DFT results

With PET-OMat-S (machine-learned potential), we obtain for trigonal InGa2As2Sb in #156 (remark: without LO-TO splitting) a highest zone-center phonon of 233 cm⁻¹.

When SrCl2 (Fm-3m) is measured, the formation enthalpy is -828.4 kJ/mol (298 K). With WC, we obtain for orthorhombic SrCl2 in #62 (remark: doubtful: it includes the strain energy of another functional's geometry) a formation energy of -2.6 eV per atom.

Calculations on monoclinic K3MgCdBiO6 in #5 with HSEsol yield an electron effective mass of 0.41 electron masses.

With r²SCAN, we obtain for YAlO3 in Imma a highest zone-centre vibration of the computed cell of 777.4 cm⁻¹.

Calculations on tetragonal NbVRu2 in #123 with HSE12s yield a density of states within about 0.2 eV of the Fermi level of 0.361 states/eV per atom, a mean Fermi velocity of 4.276 10⁵ m/s, an elastic constant C11 of 414.8 GPa, an elastic constant C12 of 290.7 GPa, an elastic constant C13 of 214.4 GPa and an elastic constant C33 of 435.2 GPa.

With HISS, we obtain for monoclinic YInGaAlN4 in #6 an electron effective mass of 0.26 electron masses.

With HSE06, we obtain for rhombohedral Ag2CaPbBr6 in #146 (at the lattice parameters of Na2CaPbBr6) a calculated smallest direct gap of 3.971 eV.

Calculations on monoclinic K2Na2GeO4 in #12 with HSE06 yield a calculated smallest direct gap of 2.300 eV.

With HISS, we obtain for rhombohedral MgLa2SiO6 in #148 a calculated band gap of 6.2 eV.

Calculations on MnP-type NiGe with PBEsol yield a density of states within about 0.2 eV of the Fermi level of 0.300 states/eV per atom.

With PBEsol, we obtain for Ge in Cmmm a mean distance to the nearest neighbour of 2.639 Å, a lattice constant b of 4.878 Å, a lattice constant c of 2.639 Å and a mean distance from the Ge site to its first shell of neighbours of 2.870 Å.

With PBEsol, we obtain for orthorhombic Ca2ZnAs2 in #36 a transverse speed of sound in a polycrystal of 2.738 km/s and an elastic Debye temperature of 317.9 K.

Measurements on ZrPd2Al (Fm-3m) find a band gap of 0 eV (Heusler, a metal, no gap). Calculations on L21 ZrPd2Al with v2-sregTM yield a calculated band gap of 0.0 eV.

Measurements on unstrained Sb (rhombohedral beta-antimony, R-3m) find a highest zone-centre phonon of 150.1 cm⁻¹ (Raman microscopy). With SevenNet-l3i5 (machine-learned potential), we obtain for rhombohedral Sb (-0.5% (11-20) biaxial strain) (remark: without LO-TO splitting) a highest zone-center phonon of 149 cm⁻¹.

With SevenNet-0 (machine-learned potential), we obtain for orthorhombic SrMgIn4Pd2 in #71 a shear modulus (Hill average) of 12.90 GPa, a Young's modulus (Hill average) of 35.90 GPa, a highest zone-centre vibration of the computed cell of 277.4 cm⁻¹, an energy of mixing from SrMg5Pd2 and SrIn5Pd2 in the Immm structure of -53.94 meV/atom, a Poisson's ratio (Hill average) of 0.392 and a longitudinal speed of sound in a polycrystal of 3.249 km/s.

Experiment gives In (phase not stated) a band gap of 0 eV (a metal, no gap). Calculations on cubic In in #223 with r²SCAN yield a calculated band gap of 0.0 eV.

With PBEsol, we obtain for monoclinic BeZn3Hg2S5Se in #8 an electron effective mass of 0.12 electron masses.

With HISS, we obtain for Sc2GeS in P63/mmc a lowest optical phonon at the zone centre (negative if imaginary) of 68.79 cm⁻¹.

Calculations on Ta2NbB4 in Immm with HISS yield a density of states within about 0.2 eV of the Fermi level of 0.221 states/eV per atom.

Experiment gives Cu2CdSiS4 (Pmn21) at ambient pressure a band gap of 2.52 eV (powder, UV/Vis/NIR diffuse reflectance). With HSE06, we obtain for wurtzite-stannite Cu2CdSiS4 (at 5 GPa) a calculated band gap of 2.6 eV.

Calculations on tetragonal GaAl4P2As3 in #119 with LMBJ yield a hole mass (harmonic mean over directions) of 0.325 m_e.

When unstrained Cu (Fm-3m) is measured, the volume is 11.81 Å³/atom (diffraction). Calculations on Cu in Fm-3m (+2% uniaxial strain along [110]) with GFN1-xTB (tight binding) yield a volume of 14 Å³ per atom.

With r²SCAN, we obtain for tetragonal Sc4Bi3SbSe4 in #107 a formation energy of -1.2 eV per atom.

Calculations on TaRu2Si in P4/mmm with r²SCAN yield a density of states within about 0.2 eV of the Fermi level of 0.602 states/eV per atom, a mean Fermi velocity of 4.789 10⁵ m/s, a Drude plasma energy (mean over directions) of 5.865 eV, a Drude plasma energy (in the basal plane) of 6.757 eV, a Drude plasma energy (along c) of 3.445 eV and a resistivity times mean free path, ρλ (mean over directions) of 8.801 10⁻¹⁶ Ω m².

With SevenNet-l3i5 (machine-learned potential), we obtain for monoclinic Nb6Cr in #12 a volume of 18 Å³ per atom.

With r²SCAN, we obtain for orthorhombic HgP2 in #33 a lowest optical phonon at the zone centre (negative if imaginary) of 41.54 cm⁻¹, a mean lattice thermal conductivity at 300 K of 1.877 W/(m K) and a mean lattice thermal conductivity at 300 K with a single isotope of each element of 1.883 W/(m K).

Calculations on trigonal CaRhPtO6 in #149 with PBEsol+SOC yield a magnetic moment of 0.3 μB per atom.

With PBEsol, we obtain for trigonal SrGaAs in #156 a lowest optical phonon at the zone centre (negative if imaginary) of 120.1 cm⁻¹.

Calculations on orthorhombic BaTeSeS in #25 with TPSS yield a density of states within about 0.4 eV of the Fermi level of 0.183 states/eV per atom.

With r²SCAN, we obtain for tetragonal RuPt2Al3 in #123 a density of states within about 0.4 eV of the Fermi level of 0.230 states/eV per atom and a highest zone-centre vibration of the computed cell of 416.0 cm⁻¹.

With r²SCAN+D3(BJ), we obtain for tetragonal Na2RuO2Cl4 in #139 a lowest optical phonon at the zone centre (negative if imaginary) of -105.2 cm⁻¹, a mean electronic relative permittivity of 3.715 and a long-wavelength refractive index (mean over directions) of 1.927.

Calculations on monoclinic KAgCdS2 in #13 with LDA yield a formation energy of -0.7 eV per atom.